Calculated properties

CaMg5Se6 [C2/m], -0.5% biaxial strain in the (100) plane; r2SCAN+rVV10; theoretical band gap: 2.83 eV
Hg<sub>4</sub>SeTe<sub>3</sub> [I-42m, #121]; HSE06; theoretical band gap: 0.00 eV
SrCaTi2F10 [C2]; evGW@r2SCAN; theoretical band gap: 7.26 eV
Zn5InGe [P4/mmm], on the lattice of Au5InGe; PBEsol; theoretical band gap: 0.00 eV
Al<sub>2</sub>Ru [Fm-3m, #225]; OFR2; theoretical band gap: 0.00 eV [expt.: Al2Ru (Fddd): band gap = 0.3 eV (polycrystal, 95% dense, Arrhenius fit of resistivity above 500 K)]
HgSc2Se2Te2 [C2]; PBEsol; theoretical band gap: 1.03 eV
Al<sub>2</sub>BP<sub>2</sub>As [P3m1, #156], biaxially strained by -1% in the (10-10) plane; HSE06; theoretical band gap: 1.69 eV
spinel cadmium aluminum oxide, sheared by +1.5% between the [110] and [001] axes; WC; theoretical band gap: 2.69 eV
Sr2ScRuO6 [Fm-3m]; HSEsol (remark: not the ground state); theoretical band gap: 1.69 eV
NbTaP<sub>2</sub>O<sub>10</sub> [Amm2, #38]; r2SCAN+D3(BJ); theoretical band gap: 3.36 eV
PdRb<sub>2</sub>Se<sub>2</sub> [Immm, #71]; evGW0@r2SCAN; theoretical band gap: 2.57 eV
Pb<sub>2</sub>BaF<sub>6</sub> [Immm, #71]; r2SCAN0; theoretical band gap: 6.81 eV
FeC2N2S2 [P-1]; Hartree-Fock; theoretical band gap: 11.35 eV [expt.: FeC2N2S2 (C2/m): band gap = 3.2 eV (powder, diffuse reflectance)]
HfTiO<sub>4</sub> [I4<sub>1</sub>/a, #88]; HSE06; theoretical band gap: 5.04 eV [expt.: HfTiO4 (orthorhombic, Pbcn): optical gap = 3.42 eV (film, annealed, indirect allowed transition, XPS Hf:Ti 0.38:0.62, optical absorption)]
IrTi<sub>2</sub>Si<sub>3</sub> [P4/mmm, #123]; HSEsol; theoretical band gap: 0.00 eV
SnHf<sub>2</sub>S<sub>6</sub> [C2/m, #12]; DD-r2SCANH; theoretical band gap: 1.82 eV
WNbGeSi3 [Cm]; PBEsol; theoretical band gap: 0.00 eV
Zn<sub>3</sub>Mg<sub>3</sub>S<sub>2</sub>Se<sub>2</sub>Te<sub>2</sub> [P1, #1]; HSE06; theoretical band gap: 2.34 eV
BiCdS<sub>2</sub>I [C2/m, #12]; DD-r2SCANH; theoretical band gap: 2.56 eV
Al<sub>2</sub>Ga<sub>2</sub>InP<sub>5</sub> [I-4m2, #119], in the InGa<sub>2</sub>Al<sub>2</sub>As<sub>5</sub> lattice; M08-SO; theoretical band gap: 3.59 eV
aluminium tantalate [Cmmm, #65]; RS-DDH; theoretical band gap: 4.06 eV
AuZr<sub>4</sub>Hf [P4/mmm, #123]; LDA+SOC; theoretical band gap: 0.00 eV
In3GaP3As [Amm2], +1% biaxial strain in the (001) plane; GLLB-SC; theoretical band gap: 0.96 eV
Al<sub>3</sub>GaB<sub>2</sub>As<sub>6</sub> [P3m1, #156]; r2SCAN0; theoretical band gap: 1.79 eV
monoclinic zinc tungsten oxide, +1.2% uniaxial strain parallel to [001]; HSE06; theoretical band gap: 4.41 eV
Sn<sub>4</sub>NiPd<sub>2</sub> [R-3m, #166]; HSE12s+SOC; theoretical band gap: 0.00 eV
carbon dioxide [Pnma, #62], under 3 GPa pressure; r2SCAN+D3(BJ); theoretical band gap: 7.54 eV
ZrW2S5Se [Cm], at 1.5 GPa; rVV10; theoretical band gap: 0.00 eV
B<sub>2</sub>AsSb [R3m, #160], in the B<sub>2</sub>PSb lattice; evGW0@r2SCAN; theoretical band gap: 1.17 eV
Mg6SSe2Te3 [Pm], +2.4% biaxial strain in the (100) plane; HSE06; theoretical band gap: 2.84 eV
Ga<sub>3</sub>RuZn<sub>2</sub> [R-3m, #166]; HSE06; theoretical band gap: 0.00 eV
Ca3Zn3BiAs2H3 [R3], on the lattice of Ca3Zn3BiSb2H3; r2SCAN; theoretical band gap: 1.18 eV